Computed values

DFT-LDA gives triclinic C6H2B2Cl2O4 [P-1] (at p = 2 GPa) a calculated electronic band gap of 3.17 eV. HSE06 hybrid DFT predicts that trigonal In3NP2 [P3m1] (-0.8% biaxial strain parallel to (0001)) has a calculated electronic band gap of 0.00 eV. DFT-LDA predicts that an ultrathin sheet of CdSn5O6 (-1.6% in-plane biaxial strain) has a calculated electronic band gap of 1.31 eV. DFT-LDA predicts that tetragonal SrPtGa6 [P4/mmm] has a calculated electronic band gap of 0.00 eV. PBEsol+U gives rhombohedral BeZn3S2Se2 [R3m] a calculated electronic band gap of 1.83 eV. HSE06 hybrid DFT predicts that orthorhombic ordered Mg0.25Cd0.75S0.75Se0.25 [Pmmm] (biaxially strained by +1.5% in the (100) plane, cell otherwise fixed) has a calculated electronic band gap of 0.77 eV. vdW-DF2 predicts that monoclinic C5H10N2O5 [C2/c] (at p = 0.5 GPa) has a calculated electronic band gap of 4.69 eV. HSE06+D3 gives monoclinic C22F14 [P21/c] a calculated electronic band gap of 1.08 eV. In the lab, C22F14 (P21/c) shows a band gap of 2.5 eV (film, 10 nm). HSE06 hybrid DFT gives monoclinic ZrPd2CoSi4 [Pm] a calculated electronic band gap of 0.00 eV. r2SCAN meta-GGA predicts that BaLaNiSbO6 [Cm] has a calculated electronic band gap of 1.96 eV. HSE12 gives orthorhombic FeNi7B4 [Cmm2] (shear strain of +3% between the [001] and [010] directions) a calculated electronic band gap of 0.00 eV. AM05 gives rhombohedral Ni2RuTaO6 [R3] a calculated electronic band gap of 0.00 eV. r2SCAN+D3(BJ) predicts that orthorhombic C2H6Br5SeTa [Cmc21] (biaxially strained by +1.6% in the (100) plane, cell otherwise fixed) has a calculated electronic band gap of 2.30 eV. HSE06 hybrid DFT predicts that tetragonal Ba2SrSn2O7 [I4/mmm] (at p = 15 GPa) has a calculated electronic band gap of 4.75 eV. HSE06 hybrid DFT gives orthorhombic TiNiSi3 [Cmmm] (fixed ZrNiSi3 cell) a calculated electronic band gap of 0.00 eV. HISS gives Li4H16Sb3PC4O12 [P1] a calculated electronic band gap of 6.03 eV. DFT (PBEsol) gives trigonal In5GaP6 [P3m1] (biaxially strained by +2% in the (0001) plane, cell otherwise fixed) a calculated electronic band gap of 0.29 eV. HSE06+D3(BJ) predicts that rhombohedral CH6F6N3As [R-3m] (at p = 6 GPa) has a calculated electronic band gap of 5.11 eV. DFT (PBEsol) predicts that orthorhombic ordered Sc0.2In0.4Ga0.4N [Imm2] has a calculated electronic band gap of 0.74 eV. TASK predicts that Ca3TeO6 [R-3] has a calculated electronic band gap of 5.28 eV. r2SCAN+rVV10 predicts that NiIr2Se4 [C2/m] (-1.6% uniaxial strain along [001]) has a calculated electronic band gap of 0.00 eV. r2SCAN meta-GGA predicts that orthorhombic WAlO4 [Cmmm] (-1.5% [010] uniaxial strain) has a calculated electronic band gap of 0.00 eV. DFT-LDA gives orthorhombic ZrS3 [Cmcm] (at p = 4.5 GPa) a calculated electronic band gap of 0.55 eV. When ZrS3 (ZrSe3 type, P21/m) at ambient pressure is measured, the optical gap is 2.08 eV (single crystal, indirect exciton gap, E perpendicular to b, optical absorption). HSE06 hybrid DFT gives trigonal Nb7W6O30 [P3] a calculated electronic band gap of 0.00 eV. PBE0 predicts that antiperovskite Ca3SnO [Pm-3m] (+1.5% biaxial strain in the (110) plane) has a calculated electronic band gap of 1.07 eV. DFT-LDA predicts that monoclinic Mg2Ni2Si3 [C2/m] (-2% [100] uniaxial strain) has a calculated electronic band gap of 0.00 eV. GW (G₀W₀@PBE) gives zinc-blende CuI a calculated electronic band gap of 1.81 eV. Experimentally, CuI (F-43m) has a band gap of 3.1 eV (γ, direct). GAM gives cubic Sc4PbTe3 [Pm-3m] a calculated electronic band gap of 0.00 eV. DFT-LDA gives orthorhombic CS2 [Cmce] (at p = 2 GPa) a calculated electronic band gap of 1.86 eV. vdW-DF-cx predicts that LuPd3Au [P-1] has a calculated electronic band gap of 0.00 eV. MGGAC predicts that tetragonal RhSn2 [I4/mcm] (+1% biaxial strain parallel to (110)) has a calculated electronic band gap of 0.00 eV. As measured, unstrained RhSn2 (C16, I4/mcm) has a band gap of 0 eV (a metal, no gap). HSE06 hybrid DFT gives trigonal Cd6S2SeTe3 [P3m1] a calculated electronic band gap of 0.95 eV.